Compound, Space group, Case, expt., Theory, Remark, Result
rhombohedral FrRb₂Ag₃Sb₂, R3̄m, -, -, B1WC, -, mean atomic volume 33.9 A^3/atom
orthorhombic ordered In₀.₅Al₀.₅P, Pmm2, -, "In0.5Al0.5P (zincblende random alloy, F-43m): smallest direct gap = 2.6 eV (film, low-temperature optical absorption)", B1WC, -, calculated bandgap energy 2.25 eV
rhombohedral Mg₂AuCu₃, R3̄m, -, -, DFT (PBEsol), -, incompressibility 110 GPa
rhombohedral Zr₃N₂, R3̄m, "+2.4% [11̄00] uniaxial strain, lateral dimensions fixed", -, r2SCAN meta-GGA, -, average nearest-neighbor distance 2.300 Å; shortest bond length from N to its first coordination sphere 2.300 Å; longest center-to-vertex distance in the N coordination polyhedron 2.347 Å
Zn3MoO6, R3, +1% biaxial strain in the (0001) plane, -, DFT (PBEsol), -, calculated bandgap energy 1.81 eV
tetragonal Mn₂FePb, P4/mmm, -, -, r2SCAN meta-GGA, doubtful, mean atomic volume 16.8 A^3/atom
monoclinic KCd₂InTeSe₃, Cm, -, -, HSE06 hybrid DFT, -, highest phonon frequency at q = 0 for the cell used in the calculation 209.2 cm⁻¹
orthorhombic BeCdSeTe, Pmm2, +1.5% [001] uniaxial strain, -, LDA+SOC, -, calculated smallest direct gap 0.634 eV
CaSeO4, I41/amd, -, -, HSE06 hybrid DFT, -, calculated bandgap energy 5.83 eV
Sr2Mo4Si3GeC2, I4mm, -, -, DFT (PBEsol), -, incompressibility 152 GPa
orthorhombic ordered Sn₀.₅Si₀.₅O₂, Cmmm, "(010) in-plane biaxial strain of +3%, no out-of-plane cell relaxation", -, DFT (PBEsol), -, calculated bandgap energy 1.33 eV
orthorhombic ordered MgSe₀.₂S₀.₄Te₀.₄, Imm2, -, -, DFT (PBEsol), -, mean atomic volume 27.1 A^3/atom
rhombohedral Zr₂CrN, R3̄m, -, -, SevenNet-0 (machine-learned potential), -, Voigt–Reuss–Hill shear modulus 33.76 GPa; modulus of elasticity (Hill average) 91.32 GPa; second-order elastic constant C11 191.4 GPa; second-order elastic constant C12 80.56 GPa; second-order elastic constant C13 67.43 GPa; second-order elastic constant C33 134.1 GPa
tetragonal NbW₂Ir₃, P4/mmm, -, -, DFT (PBEsol), -, E_form -0.38 eV per atom
orthorhombic SrLaAgSe₃, Cmcm, -, -, HSE06 hybrid DFT, -, calculated bandgap energy 2.31 eV
2H-ScCuO₂, P6₃/mmc, -2% [11̄00] uniaxial strain, "unstrained ScCuO2 (3-layer polytype, R-3m): optical gap = 3.88 eV (powder, UV-vis absorption spectra)", HSE06 hybrid DFT, -, calculated smallest direct gap 3.721 eV
trigonal Mg₂SnO₄ (magnesium orthostannate), P3̄m1, -, -, DFT (PBEsol), -, mean atomic volume 12.1 A^3/atom
monoclinic ordered Cs₀.₅K₁.₅AuSb, Pm, -, -, DFT (PBEsol), -, calculated smallest direct gap 0.891 eV
rutile stannic oxide, P4₂/mnm, -2% biaxial strain parallel to (110), SnO2 (P42/mnm): band gap = 3.6 eV (n-type), HSE06 hybrid DFT, -, calculated smallest direct gap 3.229 eV
MgCd2S3, Immm, +3% shear strain between [010] and [001], -, DD-r2SCANH, -, calculated bandgap energy 1.89 eV
trigonal KCaBiI₆, P312, "(0001) in-plane biaxial strain of +1.6%, no out-of-plane cell relaxation", -, r2SCAN+D3(BJ)-ATM, -, calculated smallest direct gap 3.241 eV
In3AlSbAs3, R3m, -, -, PET-OMat-S (machine-learned potential), -, mean atomic volume 29.8 A^3/atom
tetragonal Hf₃LiAl₂, P4/mmm, -, -, DFT (PBEsol), -, mean atomic volume 18.5 A^3/atom
rhombohedral CuPtF₆, R3̄, "+2% [0001] uniaxial strain, lateral dimensions fixed", -, DFT (PBEsol), -, lowest zone-center optical phonon frequency (negative if imaginary) 111.2 cm⁻¹
monoclinic InAl₇N₅AsP₂, Pm, "+2% [010] uniaxial strain, lateral dimensions fixed", -, r2SCAN meta-GGA, -, lowest zone-center optical phonon frequency (negative if imaginary) 82.57 cm⁻¹
cubic NiAgGaAl, F4̄3m, -, -, GAM, -, E_form -0.22 eV per atom
Zr3Pd4As4, I-42m, -, -, r2SCAN meta-GGA, -, unit-cell edge length a 6.102 Å; c 11.98 Å; density 7.438 g/cc; average nearest-neighbor distance 2.613 Å; average distance from As to its 4 nearest neighbors 2.626 Å
cubic Li₃As (lithium arsenide), Fm3̄m, -, -, PBEsol0, -, calculated bandgap energy 2.50 eV
rhombohedral CuSnPTe, R3m, fixed CuSnAsTe cell, -, LAK, -, calculated bandgap energy 0.00 eV
Al3P2As, P3m1, -, -, DFT (PBEsol), -, "lowest zone-center optical phonon frequency (negative if imaginary) 75.22 cm⁻¹; relative permittivity εr (electronic contribution, averaged over directions) 8.675; directionally averaged long-wavelength refractive index 2.945; Δn (ne − no) -0.003"
rhombohedral FrOsF₆, R3̄m, -1% biaxial strain parallel to (101̄0), -, r2SCANh, -, net magnetic moment μ 0.38 μ_B/atom
NiSn3Pb, C2221, -, -, r2SCAN meta-GGA, -, E_form 0.03 eV per atom